DFT results

- TiAs2O7 in C2/c, V_{O}, site 8f at 0.24 0.01 0.92, in the growth that favours it most: r2SCAN with HSE06 band edges (remark: further charges may be stable) defect formation enthalpy with the Fermi energy at midgap 0.52 eV
- Au2AgGeS4 in I222: r2SCAN+rVV10 interlayer d-spacing of the bulk 4.33 Å, minimum interatomic separation between neighbouring layers 3.28 Å
- (111)-oriented Al18Mo2Mg3 surface in Fd-3m, Mg termination above 3 Al: DFT (r2SCAN) workfunction 4.11 eV
- WSeS in P-3m1, vanadium atom occupying a tungsten lattice site, in the growth that favours it most: r2SCAN+rVV10 with HSE06 band edges defect formation enthalpy with the Fermi energy at midgap -0.13 eV
- ScTiSbO6 in P-31c, F on O's site, in the growth that favours it most: r2SCAN with HSE06 band edges defect formation enthalpy with the Fermi energy at midgap -0.13 eV
- inverse spinel Zn2SnO4 in Imma, N on O's site, site 8i at 0.23 0.25 0.0: hybrid DFT (HSE06) (0/-1) acceptor level above the valence band 1.36 eV, (0/-1) acceptor level below the conduction band 1.46 eV
- V2SrO5 in Pmmn: r2SCAN+U formation energy -2.81 eV per atom
- (100)-oriented SnTlPS4 surface in Pna2_1, 2 S termination above P: r2SCAN+rVV10 average surface stress (fxx + fyy)/2 (positive in tension) 0.3 N/m
- Al2CS in P-4m2, B_{C}: r2SCAN with HSE06 band edges number of unpaired electrons (q = +1) 2, number of unpaired electrons (q = 0) 1
- (010)-oriented Al3InAu2Ca2 surface in Cm, Al3InAu2Ca2 termination above Al3InAu2Ca2: DFT (r2SCAN) outward displacement of the outermost Ca atoms relative to the slab centre 0.11 Å, outward displacement of the outermost Au atoms relative to the slab centre -0.12 Å, outward displacement of the outermost In atoms relative to the slab centre 0.22 Å, outward displacement of the outermost Al atoms relative to the slab centre 0.00 Å
- HfO2 in Pca2_1, Ta_{Hf}-Mg_{Hf} associate: hybrid DFT (HSE06) (remark: some electrons of Mg_Hf–Ta_Hf(-5) may be the host's own; Mg_Hf–Ta_Hf(-5) may not be converged) metastable (-4/-5) transition level above the valence band 5.47 eV, metastable (-4/-5) transition level below the conduction band 0.61 eV
- monoclinic Cu2GeS3 in Cc: DFT (r2SCAN) formation energy -0.41 eV per atom [experiment: formation enthalpy = -213.7 kJ/mol, or -0.3691 eV/atom (298 K, EMF with Cu4RbCl3I2 solid electrolyte)]
- C in Fd-3m, Fe_{i}, in the growth that favours it most: r2SCAN with HSE06 band edges defect formation energy at the valence band maximum (q = +2) 13.37 eV, defect formation energy at the valence band maximum (q = +1) 13.62 eV, defect formation energy at the valence band maximum (q = 0) 15.32 eV, defect formation energy at the valence band maximum (q = -1) 18.84 eV, defect formation energy at the valence band maximum (q = -2) 24.36 eV
- CaZn3.7Pt1.3 in P6/mmm, random alloy: DFT (r2SCAN) ΔE_mix -172.4 meV per atom, interaction parameter Ω -1.075 eV per shared site, density 8.57 g/cm^3, relative volume deviation from Vegard's law 0.0 %
- (010)-oriented marcasite FeTe2 surface, Te termination above Fe: DFT (r2SCAN) outward displacement of the outermost Te atoms relative to the slab centre 0.07 Å
- (001)-oriented In5AuTe8 surface in C2, Te termination above AuIn, from the bulk band edges: hybrid DFT (HSE06) electron affinity χ 4.85 eV
- Pb3Li14Rb2O14 in Immm, Mg_{Li}, site 4g at 0 0.34 0: r2SCAN with HSE06 band edges (remark: further charges may be stable) number of unpaired electrons (q = +1) 0.00, number of unpaired electrons (q = 0) 1
- rutile MgF2, Mg_{i}: DD-RSH-CAM (remark: further charges may be stable) (+2/0) transition level above the valence band 11.47 eV, (+2/0) transition level below the conduction band 2.76 eV
- (101)-oriented Pt2CaGe2 surface in P4/nmm, 2 Ca termination above PtGe: DFT (r2SCAN) workfunction 2.48 eV
- CaNi2Si in P63/mmc, (10-11) surface, ending in half a plane of Si over Ni: DFT (r2SCAN) average surface stress (fxx + fyy)/2 (positive in tension) 0.8 N/m
- Al2O3 in C2/m, interstitial tantalum (Ta_{i}) diffusion, θ-phase, doubly positive, unpaired electrons: 1: hybrid DFT (HSE06) Em along [0 0 1] 1.85 eV
- Al2Sr3As4 in C2/c, neutral V_{Al}, Al-rich: r2SCAN+rVV10 E_f (unrelaxed) 4.22 eV, net magnetic moment change Δμ 1 μ_B
- (100)-oriented D03 W3Ta surface, half a plane of TaW termination above 2 W: DFT (r2SCAN) outward displacement of the outermost Ta atoms relative to the slab centre -0.22 Å, outward displacement of the outermost W atoms relative to the slab centre -0.30 Å
- (101)-oriented Rb2C6O4Br2·2H2O surface in P2_1/c, Rb (out of RbC2O2H) termination above Br, half a plane of H, O, C, C2O2H (out of RbC2O2H), RbC2O2H, C, O, Br, 2 H, Br, O, C, RbC2O2H and RbC2O2H: r2SCAN+rVV10 outward displacement of the outermost Rb atoms relative to the slab centre -0.13 Å
- LiBO2 in I-42d, B vacancy, in the growth that favours it most: r2SCAN with HSE06 band edges defect formation energy at the valence band maximum (q = -3) 14.35 eV
- Se2S in C2, V_{Se}: hybrid DFT (HSE06) (remark: From another starting structure this defect rearranged the whole cell, so a lower form exists, its energies are upper limits, and its levels may be wrong) (+1/0) donor level above the valence band 0.57 eV, (+1/0) donor level below the conduction band 1.48 eV, (0/-1) acceptor level above the valence band 0.72 eV, (0/-1) acceptor level below the conduction band 1.32 eV, (-1/-2) double acceptor level above the valence band 1.47 eV, (-1/-2) double acceptor level below the conduction band 0.58 eV
- GdBrF2 in R-3m: r2SCAN+rVV10 exfoliation energy per unit area 13.2 meV/Å², exfoliation energy 23 meV per atom, single-layer ionisation potential 8.03 eV, monolayer EA 4.40 eV
- 2H-WS2 in P63/mmc, N on S's site next to a vacancy of S: DFT (r2SCAN) pair binding energy (isolated defects minus complex) for N_{S}⁰ + V_{S}⁰ -> (N_{S}–V_{S})⁰ 0.27 eV, pair binding energy (isolated defects minus complex) for N_{S}⁻¹ + V_{S}⁰ -> (N_{S}–V_{S})⁻¹ 0.08 eV
- AuAgCl4 in C2/c, V_{Ag}: r2SCAN+rVV10 with HSE06 band edges (remark: further charges may be stable) number of unpaired electrons (q = 0) 1, number of unpaired electrons (q = -1) 0.00
- Al2Ca3N4 in C2/c, Mg_{Al}, in the growth that favours it most: r2SCAN with HSE06 band edges (remark: further charges may be stable) defect formation enthalpy with the Fermi energy at midgap 0.36 eV
- chalcopyrite ZnSiP2 in I-42d, As_{Si}: DD-RSH-CAM (+1/0) donor level above the valence band 1.62 eV, (+1/0) donor level below the conduction band 0.41 eV, (0/-1) acceptor level above the valence band 1.98 eV, (0/-1) acceptor level below the conduction band 0.05 eV
- SnCa2Ge2 in P4/mbm, neutral V_{Ca}, Ca-rich: DFT (r2SCAN) defect formation enthalpy ΔHf 3.16 eV